First-principles data

We ran DFT (LDA) on Ta<sub>8</sub>Co<sub>3</sub>C [P422, No. 89] (remark: doubtful: it includes the strain energy of another functional's geometry) and found that its formation enthalpy is -0.20 eV per atom. We ran DFT (r2SCAN) on Mo<sub>3</sub>RhPt<sub>2</sub> [P4/mmm, No. 123] and found that its formation enthalpy is -0.26 eV per atom. When Li<sub>3</sub>TaO<sub>4</sub> [I-42m, No. 121] is calculated with optB86b-vdW, the formation enthalpy is -2.62 eV per atom. We ran PET-OMAD-S (machine-learned potential) on TaHfSi [Fmmm, No. 69] and found that its formation enthalpy is -0.71 eV per atom. We ran DFT-PBEsol on Na<sub>2</sub>YScSeS<sub>3</sub> [Pm, No. 6] and found that its formation enthalpy is -1.79 eV per atom. We ran hybrid DFT (HSE06) on Cd4SnSe5 [I4/mmm] and found that its formation enthalpy is -0.56 eV per atom. When ScAuZnAl [F-43m, No. 216] is calculated with DFT (LDA), the formation enthalpy is -0.60 eV per atom. We ran optB88-vdW on BaSn<sub>2</sub>I<sub>6</sub> [R-3m, No. 166] and found that its formation enthalpy is -1.38 eV per atom. We ran r2SCAN+rVV10+SOC on BaPb<sub>2</sub>S<sub>3</sub> [Immm, No. 71] (remark: doubtful: it includes the strain energy of another functional's geometry) and found that its formation enthalpy is -1.23 eV per atom. When Zr<sub>3</sub>ScAu<sub>4</sub> [I4mm, No. 107] is calculated with r2SCAN+SOC, the formation enthalpy is -0.64 eV per atom. We ran hybrid DFT (HSE06) on CaAg2SiSeS3 [P1] and found that its formation enthalpy is -0.89 eV per atom. When LaYO<sub>2</sub>H<sub>2</sub> [P-4m2, No. 115] (superlattice, 2/2 stacking) is calculated with hybrid DFT (HSE06), the formation enthalpy is -2.34 eV per atom. We ran DFT (r2SCAN) on In<sub>2</sub>Al<sub>3</sub>As<sub>3</sub>Sb<sub>2</sub> [R3m, No. 160] and found that its formation enthalpy is -0.35 eV per atom. When NaLiZnS<sub>2</sub> [P3m1, No. 156] is calculated with DFT-PBEsol, the formation enthalpy is -1.09 eV per atom. We ran PET-OMat-S (machine-learned potential) on ScSnTe [P4/nmm, No. 129] and found that its formation enthalpy is -0.79 eV per atom. When L12 Pt<sub>3</sub>Mg is calculated with DFT (r2SCAN), the formation enthalpy is -0.63 eV per atom. As measured, Pt3Mg (Pm-3m) has a formation enthalpy of -178 kJ/mol (powder, 298 K, solution calorimetry in tin). When Cs<sub>2</sub>PbH<sub>4</sub> [I4/mmm, No. 139] is calculated with DFT-PBEsol, the formation enthalpy is -0.04 eV per atom. When ordered Mg<sub>0.75</sub>Cd<sub>0.25</sub>O [Cmmm, No. 65] is calculated with DFT (LDA) (remark: doubtful: it includes the strain energy of another functional's geometry), the formation enthalpy is -2.54 eV per atom. When MgCdAg<sub>2</sub>Sc<sub>2</sub>Te<sub>6</sub> [P1, No. 1] is calculated with DFT (r2SCAN), the formation enthalpy is -0.79 eV per atom. When MgBeSi<sub>2</sub>As<sub>4</sub> [I-4, No. 82] is calculated with rSCAN (remark: doubtful: it includes the strain energy of another functional's geometry), the formation enthalpy is -0.32 eV per atom. We ran PET-MAD-S 1.6+D3(BJ) (machine-learned potential) on CdThBr<sub>6</sub> [C2/m, No. 12] and found that its formation enthalpy is -1.79 eV per atom. When ordered BaSe<sub>0.75</sub>Te<sub>0.25</sub> [Pmmm, No. 47] is calculated with DFT-PBEsol, the formation enthalpy is -1.99 eV per atom. We ran DFT (r2SCAN) on Tl<sub>2</sub>TeCl<sub>2</sub>Br<sub>4</sub> [I4/m, No. 87] and found that its formation enthalpy is -0.87 eV per atom. We ran hybrid DFT (HSE06) on HfPt2Si2 [I4/mmm] and found that its formation enthalpy is -0.86 eV per atom. When Zr<sub>3</sub>Ti<sub>2</sub>NbN<sub>6</sub> [P3m1, No. 156] is calculated with vdW-DF3-opt1 (remark: doubtful: it includes the strain energy of another functional's geometry), the formation enthalpy is -1.87 eV per atom. We ran DFT-PBEsol on ordered Cd<sub>0.5</sub>Hg<sub>0.5</sub>S [Pmc2<sub>1</sub>, No. 26] and found that its formation enthalpy is -0.42 eV per atom. When Y<sub>2</sub>Au<sub>2</sub>S<sub>3</sub>O [Pm, No. 6] is calculated with DFT (r2SCAN) (remark: doubtful: it relaxed to a cell whose proportions differ from the given one's by over 8%), the formation enthalpy is -1.68 eV per atom. We ran DFT (r2SCAN) on RbLi2Sb [Amm2, No. 38] and found that its formation enthalpy is -0.67 eV per atom. When Ca<sub>3</sub>Sc<sub>2</sub>O<sub>7</sub> [I4/mmm, No. 139] is calculated with hybrid DFT (HSE06), the formation enthalpy is -2.66 eV per atom. We ran BEEF-vdW on Mo4C3 [R3m] (remark: doubtful: it includes the strain energy of another functional's geometry) and found that its formation enthalpy is 0.01 eV per atom. We ran optB88-vdW on YTa2Si2C [P4/mmm] (remark: doubtful: it includes the strain energy of another functional's geometry) and found that its formation enthalpy is -0.56 eV per atom. When CdHg<sub>5</sub>Te<sub>6</sub> [P31m, No. 157] is calculated with hybrid DFT (HSE06), the formation enthalpy is -0.32 eV per atom.